Computed values

Compound; Symmetry; Theory; Volume [A^3/atom]; experiment
Fe5Ge2; No. 166; r2SCAN meta-GGA; 12; -
Li5Ni5Sn2O12; C2; r2SCAN+U; 9; -
Be2ZnTe3; No. 44; HSE06+D3; 23; -
AlSiCN; No. 26; r2SCAN meta-GGA; 10; -
cobalt triphosphide skutterudite; -; r2SCAN meta-GGA; 14; volume 14.33 Å³/atom (diffraction)
B1 neodymium monoantimonide; -; r2SCAN+rVV10; 32; volume 31.70 Å³/atom (diffraction)
Rh3Y2Ge5; No. 72; r2SCAN meta-GGA; 18; -
FeCu3S8; No. 148; r2SCAN+rVV10; 15; -
NiZr3O; No. 63; r2SCAN meta-GGA; 16; -
ZnAlPS; R3m; r2SCAN meta-GGA; 20; -
Ba3SrCa2Mo2O12; P-4m2; r2SCAN meta-GGA; 15; -
Ga2SiSe; No. 122; r2SCAN meta-GGA; 23; -